Simulation summary

Crystal  Symmetry  System  Functional  Remark  Result  lab value
ordered Mg₀.₈Cd₀.₂Se  R3m  -  r2SCAN+rVV10  -  lattice thermal conductivity in its best direction at 300 K by the Boltzmann equation in r2SCAN 10.40 W/(m K)  -
MgMnFe intermetallic  Amm2  -  r²SCAN  -  bulk modulus 67 GPa  -
zinc-blende gallium nitride  F4̄3m  temperature: 300  PBEsol  -  lattice thermal conductivity in its best direction at 300 K by the Boltzmann equation in PBEsol 215.61 W/(m K); mean lattice thermal conductivity with one isotope of each element at 300 K by the Boltzmann equation in PBEsol 303.70 W/(m K); share of the heat-carrying phonons' scattering that is by four-phonon collisions at 300 K by the Boltzmann equation in PBEsol 7.0 %; free path beyond which half of the heat is carried at 300 K by the Boltzmann equation in PBEsol 283.2 nm; lattice thermal conductivity along a at 300 K by the Boltzmann equation in PBEsol 215.61 W/(m K); lattice thermal conductivity along b at 300 K by the Boltzmann equation in PBEsol 215.61 W/(m K)  GaN (P63mc): thermal conductivity 2 W/(cm K) (single crystal, 1e+18 carriers per cm³, in the basal plane, 298 K, n-type, laser flash)
Y5Ag2Bi  I4/mcm  -  the bands' velocities (r2SCAN, with PBEsol's spin-orbit correction)  -  plasma energy in r2SCAN 2.03 eV  -
barium hafnium oxide Ba₄Hf₃O₁₀  I4/mmm  -  the Bethe-Salpeter equation for an X-ray absorption spectrum (on r2SCAN's bands)  at one of O's 4 sites  cross-section at the first peak of the O K edge by the Bethe-Salpeter equation 2.05 Mb  -
calcium niobium oxide Ca₄Nb₂O₉  P3̄c1  -  r²SCAN  -  volume 13.4 Å³/atom  -
VGe₂ (vanadium digermanide)  P6₂22  -  r2SCAN, from the optical spectrum  -  plasma energy of the free electrons 2.78 eV  -
silver mercury indium telluride AgHg₂InTe₄  I4̄2m  -  r2SCAN+rVV10  -  formation energy -0.24 eV/atom  -
CaMg2Bi2  P-3m1  -  r2SCAN+rVV10  -  volume 29.6 Å³/atom  volume 29.57 Å³/atom (173 K, diffraction)
silver zinc aluminum selenide AgZn₂AlSe₄  I4̄2m  -  r2SCAN's bands fitted to HSE06's (with spin-orbit coupling)  -  band gap of the bands used, in HSE06 with spin-orbit coupling 2.20 eV  -
lead indium bromide Pb₂In₃Br₇  Cmc2₁  -  HSE06  -  calculated least direct gap 2.85 eV  -
LiBa₂Pd intermetallic  P6₃/mmc  -  vdW-DF3-opt2  -  formation energy -0.32 eV/atom  -
La3ZrO  Pm-3m  (111) surface  PBEsol  -  surface energy 1.12 J/m2  -
Hf2Zr2C3  C2/m  -  r²SCAN  -  shear modulus 135 GPa; Young's modulus 325 GPa  -
Ba4OF6  P42/nmc  (100) surface  r²SCAN  -  surface energy 0.48 J/m2  -
MgSnB₂O₆  R3̄  -  r2SCANh  -  electronic permittivity 3.08; lowest optical vibration at Γ 222 cm⁻¹; highest vibration at Γ, with the longitudinal shift 1433 cm⁻¹  -
lithium strontium lead oxide Li₂SrPbO₄  I4̄2m  -  HSE06  -  calculated least direct gap 2.95 eV  -
ordered Mg₀.₁₂₅Cd₀.₈₇₅Te  F4̄3m  -  G0W0 from r2SCAN  -  electrons' onset of fast impact ionisation by G0W0 6.49 eV; calculated band gap by G0W0, as the ionisation rates use it 1.99 eV; holes' onset of fast impact ionisation by G0W0 7.7 eV; lifetime of electrons 15 eV above the conduction bottom by G0W0 0.56 fs  -
ZrSeS  P3m1  -  rev-vdW-DF2  -  formation energy -1.50 eV/atom  -
Cd₃Ni₃As₄O₁₆  P2₁/c  -  r2SCAN+U  -  bulk modulus 70 GPa  -
yttrium cobalt carbide YCoC₂  Amm2  -  r²SCAN  -  ratio of the second-greatest to the greatest of the three principal plasma energies 0.91; share of sunlight that a flat surface absorbs 56 %; transmittance of daylight through a film 200 nm thick 0.00 %; plasmonic quality −ε1/ε2 at 555 nm 0.00; reflectance at 555 nm 34 %; contrast of the reflectance between polarisations at 555 nm 25 points  -
cadmium tin oxide Cd₂Sn₃O₈  C2/m  -  r²SCAN  -  bulk modulus 117 GPa  -
yttrium scandium oxide YSc₂O₄  Cmcm  -  r²SCAN  -  volume 11.8 Å³/atom  -
hafnium telluride HfTe₄  P4/mcc  -  r2SCAN+rVV10  -  density 7.31 g/cm³; energy above competing phases 20 meV/atom; cohesive energy 3.92 eV/atom; states at Fermi level 0.20 per eV per atom  -
Ga₄GeSb₂Se  I4̄2m  -  r²SCAN  -  density-of-states mass of the electrons 0.04 mₑ; density-of-states mass of the holes 1.08 mₑ; electrons' least distance to the next band, among the states near their edge 1.07 eV; electron mass in the lightest direction 0.05 mₑ; electron mass in the heaviest direction 0.05 mₑ; distance from the electrons' edge to the other spin's 0.00 eV  -
NbCuO₃F  P1̄  -  r2SCAN+U  -  density 5.35 g/cm³; energy above competing phases 40 meV/atom  -
Mn2Cr3O12  P21/c  -  r2SCAN+U  -  largest atomic moment 3.23 μB; magnetisation 0.00 T; lead of parallel spins over the best other order -4 meV per magnetic atom  -
RhPd₃Bi₈ intermetallic  P2/m  (110) surface  r2SCAN+rVV10  -  surface energy 0.68 J/m2  -
Y4Fe2InGe4  C2/m  -  r²SCAN  -  largest atomic moment 2.81 μB; magnetisation 0.26 T; size of the spin polarisation at Fermi level 26 %; lead of parallel spins over the best other order 14 meV per magnetic atom  -
AlAgTeS  Cc  -  r2SCAN+rVV10  -  density 4.85 g/cm³; energy above competing phases 61 meV/atom; cohesive energy 3.74 eV/atom  -
Cs2NaBiBr6  Fm-3m  -  r2SCAN+rVV10  -  calculated band gap 3.47 eV  -
lead indium sulfide PbIn₂S₄  Pnma  -  HSE06 with spin-orbit coupling where it matters, over all directions  -  mean electron effective mass 0.84 m_e  -